- Al₆P₃As₂Sb (Pm): r²SCAN-L theoretical maximum bandgap in the neighbourhood of the Fermi energy 0.931 eV, theoretical HOMO-LUMO energy gap ΔE_HL 0.931 eV
- Ga₂SeTe₂ (Cm): DFT-HSE06 theoretical bandgap 2.0 eV; vs expt.: Ga2SeTe2 (defect zincblende with ordered vacancy planes, F-43m): band gap = 1.22 eV (optical transmission and reflectance)
- HfIr₄Al₃ (P4/mmm), Al_{Hf}[0] defect, cell size N_atoms = 32: DFT-HSE06 density of electronic states g(E) within roughly 0.4 eV on either side of the Fermi level 0.223 states/eV per atom
- Hf₂CrN₃ (P3̄m1), Mn_{Cr} defect, substitution level 1/8: DFT-r2SCAN density of electronic states g(E) within roughly 0.4 eV on either side of the Fermi level 0.260 states/eV per atom, spin polarisation near the Fermi level -23.95 %, net spin magnetization integrated over the cell 19.38 Bohr magnetons, largest atomic spin magnetic moment 4.032 Bohr magnetons
- Co₃Ga₂Al₂(0001) surface (R3̄m), 6.4-Å-thick slab: SOGGA theoretical bandgap 0.0 eV
- In₃GaP₂Sb₂(112̄0) surface (R3m), 8.6-Å-thick slab: DFT-HSE06 (remark: doubtful: it includes the strain energy of another functional's geometry) surface energy σ 0.5 J/m²
- ScBi₃S₆ (R3̄), I_{S} defect (site 1 of 2), doped with 4.17% iodine: DFT-PBEsol a 11.43 Å, cell parameter along the c axis 13.81 Å, mean dopant–neighbour distance over the 4 closest atoms 3.188 Å, ΔV/V (per-atom volumes) 1.295 %
- ordered CdS₀.₆Se₀.₄ (Immm), P_{S} defect (site 1 of 2), substitution level 1/9: DFT (LDA) theoretical HOMO-LUMO energy gap ΔE_HL 0.000 eV
- Ca₂ScPt₄Si₃ (C222), V_{Si}[0] defect (5-fold site), 30-atom cell, chemical potentials of the pure elements: r²SCAN-L (remark: doubtful: it includes the strain energy of another functional's geometry) energy of formation 1.6 eV
- CrRh2Te4 (C2/m), (001) surface, 11.8 Å film: DFT-HSE06 WF 4.9 eV
- TiWCoPt (Pmmm), Ir substituting for Pt, 1 in 8: DFT-HSE06 ΔE_sub 0.2 eV
- ScVAu₄ (P4/mmm): DFT-r2SCAN net magnetization 0.3 μB per atom
- Tl5BiTe4, (110) film, about 9 Å thick (on the ordered crystal's own axes), with In for the outermost Tl: DFT-HSE06 theoretical direct gap E_g,dir 1.197 eV
- MnCr2GeS6 (R3), Sb substituting for S (site 2 of 2), 1 in 18: DFT-r2SCAN (remark: doubtful: this method may have relaxed the cell to another structure than the given one) density of electronic states g(E) within roughly 0.4 eV on either side of the Fermi level 0.226 states/eV per atom, spin polarisation near the Fermi level 18.46 %, net spin magnetization integrated over the cell 30.01 Bohr magnetons
- MgHg2SSe2 (Cmc21), (010) surface, 7.3 Å film: DFT-PBEsol surface energy σ 0.3 J/m²
- ScAl2Si (P4/mmm): DFT-HSE06 density of electronic states g(E) within roughly 0.4 eV on either side of the Fermi level 0.325 states/eV per atom
- BeSiSb2 (I-42d), (110) surface, 10.2 Å film: TASK theoretical direct gap E_g,dir 0.950 eV
- ordered AlP₀.₈Sb₀.₂ (R3m), Se_{P} defect (site 1 of 4), substitution level 1/12: DFT-PBEsol density of electronic states g(E) within roughly 0.4 eV on either side of the Fermi level 0.142 states/eV per atom
- Zn₃P₂O₈ (P1̄): DD-r²SCANH theoretical bandgap 7.2 eV
- La₄Ag₃Sn(100) surface (I4/mmm), 5.4-Å-thick slab: DFT-HSE06 WF 2.8 eV
- CaMnF₆(010) surface (C2/m), 5.7-Å-thick slab: DFT-PBEsol VBM depth below vacuum 7.6 eV
- copper(II) orthovanadate (Cu₃V₂O₈) (P1̄): PBEsol+U largest atomic spin magnetic moment 0.687 Bohr magnetons
- Pt₂In₃ (P3̄m1), Al_{Pt} defect, substitution level 1/12: DFT-HSE06 density of electronic states g(E) within roughly 0.4 eV on either side of the Fermi level 0.202 states/eV per atom
- 1T-vanadium(IV) selenide, S_{Se} defect, substitution level 1/18: r²SCAN+D3(BJ) a 3.405 Å, mean dopant–neighbour distance over the 3 closest atoms 2.329 Å
- Sc₅Ru₄Ga (P4/mmm), Cd_{Ga} defect, substitution level 1/4: PET-MAD-S 1.6 (machine-learned potential) ΔE_sub 0.8 eV
- 6H-carborundum (P6₃mc), Cu_{Si} defect (site 1 of 3), substitution level 1/24: GAM largest atomic spin magnetic moment 0.209 Bohr magnetons
- ordered Hf₀.₅Zr₀.₅N(010) surface (C2/m), 7.9-Å-thick slab: WC theoretical bandgap 0.0 eV
- copper gallium selenide (CuGaSe₂) (I4̄2m): DFT-HSE06 mass per unit volume 4.907 g cm⁻³, avg. NN distance r_NN 2.310 Å, a 5.551 Å, average nearest-neighbor distance around Ga (CN = 4) 2.468 Å; vs expt.: CuGaSe2 (chalcopyrite, I-42d): density = 5.56 g/cm³
- Ga₃AlP₂As₂ (Pm), Si_{Ga} defect (site 3 of 3), doped with 8.33% silicon: DFT-r2SCAN theoretical maximum bandgap in the neighbourhood of the Fermi energy 1.576 eV, theoretical HOMO-LUMO energy gap ΔE_HL 0.000 eV
- ditantalum silicide (Ta₂Si) (I4/mcm), (100) facet, 12.3-Å-thick slab: DFT-PBEsol surface energy σ 3.4 J/m²
- Ac₂Cu₂O₅(100) surface (C2/m), 12.7-Å-thick slab: DFT-HSE06 theoretical bandgap 0.0 eV
- InGa₂Te₃ (Cm), ultrathin sheet, 1 ML: r²SCAN+D3(BJ) avg. NN distance r_NN 2.617 Å, separation of the outermost nuclei along the surface normal 5.514 Å, a 4.156 Å, b 24.30 Å